Calculated properties

r2SCAN predicts that InAlWO6 (space group P-31c) has a calculated E$_{g}$ (direct) of 3.301 eV.

LDA gives ScNbSn (space group P4/nmm) (on the lattice of ScNbGe) a N(E) within ~0.2 eV of E$_{F}$ of 0.969 states/eV per atom.

Experiment gives K5AuAs2 (P63/mmc) a volume of 34.15 Å³/atom (diffraction). MACE-MPA-0+D3(BJ) (machine-learned potential) gives K5AuAs2 (space group R-3m) a mean atomic volume of 30.1 Å^3/atom.

HSE06 predicts that Hf$_{4}$GaPC$_{2}$ (space group P$\bar{6}$m2) has a formation energy from the elements of -1.03 eV atom⁻¹.

AM05 predicts that infinite-layer SrCuO$_{2}$ ([110]–[001] shear strain: +2.25%) has a N(E) within ~0.2 eV of E$_{F}$ of 0.179 states/eV per atom, a Fermi velocity averaged over the Fermi surface of 6.725 10⁵ m/s, an E$_{strain}$ of 1.080 meV/atom and a τ$_{shear}$ of 1.171 GPa.

HSE06 gives ZnGaAsO (space group Pca2$_{1}$) a mean atomic volume of 16.7 Å^3/atom.

r2SCAN predicts that CsNa$_{2}$SbSe$_{3}$S (space group Cm) has an ε$_{∞}$ (isotropic average) of 3.974 and a long-wavelength index of refraction (isotropic average) of 1.994.

PBEsol gives NbWMoC3 (space group Amm2) a N(E) within ~0.2 eV of E$_{F}$ of 0.493 states/eV per atom, a G$_{VRH}$ of 206.6 GPa, a VRH-averaged elastic modulus E of 518.1 GPa, a ħω_p (directional average) of 4.243 eV, a bulk resistivity × MFP, directional mean of 11.37 10⁻¹⁶ Ω m² and a ν (Hill average) of 0.254.

optPBE-vdW gives Ge2SiC (space group Pmm2) (-1.5% biaxial strain in the (001) plane) (remark: doubtful: the k-mesh, or the interpolation on it, may be too coarse) an E$_{strain}$ of 4.921 meV/atom and a ⟨σ$_{∥}$⟩ (tension positive) of -2.956 GPa.

r2SCANh predicts that MoTlOCl$_{4}$ (space group C2) has a largest on-site spin moment of 0.483 μ_B.

LDA predicts that 4H-Cu (space group P63/mmc) has a N(E) within ~0.2 eV of E$_{F}$ of 0.303 states/eV per atom and a total energy with respect to the face-centered cubic phase of 2.68 meV/atom.

PBEsol gives RbCu$_{4}$S$_{3}$ (space group P4/mmm) a N(E) within ~0.2 eV of E$_{F}$ of 0.501 states/eV per atom, a G$_{VRH}$ of 23.23 GPa, a VRH-averaged elastic modulus E of 60.68 GPa, a second-order elastic constant C$_{11}$ of 97.84 GPa, a second-order elastic constant C$_{12}$ of 20.91 GPa and a second-order elastic constant C$_{13}$ of 41.23 GPa.

PBEsol predicts that SiGe (space group R-3m) (+3% biaxial strain in the (11-20) plane) has an E$_{strain}$ of 21.02 meV/atom and a ⟨σ$_{∥}$⟩ (tension positive) of 5.026 GPa.

PET-OMAD-S (machine-learned potential) predicts that YScInN$_{3}$ (space group P3m1) has a compression modulus of 177 GPa.

PBEsol gives CoMnO$_{3}$ (space group R$\bar{3}$) a lowest zone-centre optic mode frequency (negative when imaginary) of 165.3 cm-1.

HSE06 gives LaRu$_{2}$Sb$_{2}$ (space group I4/mmm) a mean atomic volume of 21.6 Å^3/atom.

PBEsol gives LiTl$_{4}$F$_{5}$ (space group I4/m) a compression modulus of 24 GPa.

HSE06 predicts that MoTaNbC3 (space group P4mm) has a N(E) within ~0.4 eV of E$_{F}$ of 0.357 states/eV per atom.

Experiment gives MgCuZn (phase not stated) a bulk modulus of 58 GPa. PET-MAD-S 1.6 (machine-learned potential) gives MgCuZn (space group Pm) (remark: doubtful) a compression modulus of 79 GPa.

Measurements on Pt3In (Pm-3m) find a volume of 15.86 Å³/atom (diffraction). SCAN gives L12 Pt$_{3}$In (space group Pm$\bar{3}$m) a mean atomic volume of 15.7 Å^3/atom.

PBEsol gives Ta3Ru (space group Fm-3m) a mean atomic volume of 16.3 Å^3/atom.

PET-MAD-S 1.6 (machine-learned potential) predicts that Ca2ZnWO6 (space group I4/m) has a lowest zone-centre optic mode frequency (negative when imaginary) of -139.7 cm-1.

When unstrained InPS4 (I-4) is measured, the refractive index is 2.3963 (at 546 nm, in the basal plane). HSE06+BSE predicts that InPS$_{4}$ (space group I$\bar{4}$) (+1.5% axial strain along [001] at fixed cross-section) has an E$_{b}$ (lowest direct exciton) of 0.402 eV and a n$_{BSE}$(589 nm) of 2.567.

HSE06 predicts that HfZr3Ga2 (space group Fmm2) has a N(E) within ~0.2 eV of E$_{F}$ of 0.761 states/eV per atom.